First-principles data

DFT (PBEsol) run on ZnIn3AsSe4 (space group P1, No. 1), P1 order with 39% unlike pairs finished: volume = 27.0 Å³/atom
MACE-MPA-0 (machine-learned potential) run on bismuth phosphate (space group I4_1/amd, No. 141) finished: volume = 13.4 Å³/atom; vs experiment: BiPO4 (P21/m): volume = 13.44 Å³/atom (diffraction)
r2SCAN meta-GGA run on Cr2TiVN4 (space group Cm) (remark: doubtful) finished: volume = 9.1 Å³/atom
HSE06 hybrid DFT run on Mg3HgS4 (magnesium mercury sulfide) (space group P-43m, No. 215) finished: volume = 23.4 Å³/atom
MACE-MPA-0 (machine-learned potential) run on Ga2Al6N6AsP (space group Cm, No. 8), +3% uniaxial strain along [100] finished: volume = 13.4 Å³/atom
PET-OMAD-S (machine-learned potential) run on intermetallic TiPdAu6 (space group C2/m, No. 12) finished: volume = 16.3 Å³/atom
HSE06 hybrid DFT run on intermetallic Sc3In5 (space group Cmmm, No. 65) finished: volume = 22.6 Å³/atom
r2SCAN meta-GGA run on MgCdSn2O6 (magnesium cadmium tin oxide) (space group R3, No. 146) finished: volume = 12.1 Å³/atom
HISS run on intermetallic SrBa3Au4 (space group P3m1, No. 156) finished: volume = 40.9 Å³/atom
PET-OMat-S (machine-learned potential) run on Co5Ni2 (space group I4/mmm), at 2 GPa finished: volume = 10.7 Å³/atom
r2SCAN meta-GGA run on intermetallic CrPt12Zn3 (space group P4/mmm, No. 123) finished: volume = 14.8 Å³/atom
DFT (PBEsol) run on CaCoNiSi2 (space group P42/mmc) finished: volume = 14.7 Å³/atom
DFT (PBEsol) run on MgHg3Se3Te (space group P3m1, No. 156), +1.5% biaxial strain in the (11-20) plane finished: volume = 30.1 Å³/atom
MACE-MPA-0 (machine-learned potential) run on Zn3P2O8 (space group P-1, No. 2), -1.5% uniaxial strain along [010] finished: volume = 11.7 Å³/atom; vs experiment: unstrained Zn3P2O8 (C2/c): volume = 12.80 Å³/atom (diffraction)
DFT (PBEsol) run on RuNi3Ge2Si2 (space group Amm2, No. 38) finished: volume = 12.5 Å³/atom
r2SCAN meta-GGA run on HfWO5 (space group C2/m), +1% uniaxial strain along [001] finished: volume = 14.1 Å³/atom
r2SCAN meta-GGA run on Cd4SeTeS2 (space group Amm2, No. 38), -1.6% biaxial strain in the (100) plane finished: volume = 28.1 Å³/atom
r2SCAN meta-GGA run on Si5Ge3C2 (space group Cm), at 9 GPa finished: volume = 15.4 Å³/atom
r²SCAN+D3(BJ) run on germanium disulfide (space group P6_3/mmc, No. 194) finished: volume = 18.6 Å³/atom; vs experiment: GeS2 (I-42d): volume = 22.88 Å³/atom (diffraction)
DFT (PBEsol) run on BaVSbO6 (space group P312, No. 149) finished: volume = 14.8 Å³/atom
DFT (PBEsol) run on intermetallic Cd4La3YPd8 (space group R-3m, No. 166) finished: volume = 20.8 Å³/atom
DFT (PBEsol) run on Sc6TaO12 (scandium tantalum oxide) (space group R-3, No. 148) finished: volume = 11.3 Å³/atom
optB86b-vdW run on Nb3Mo3SnGe (niobium molybdenum tin germanide) (space group R3, No. 146) finished: volume = 16.8 Å³/atom
HSE06 hybrid DFT run on Ti4InSiC2 (space group P-6m2, No. 187) finished: volume = 13.7 Å³/atom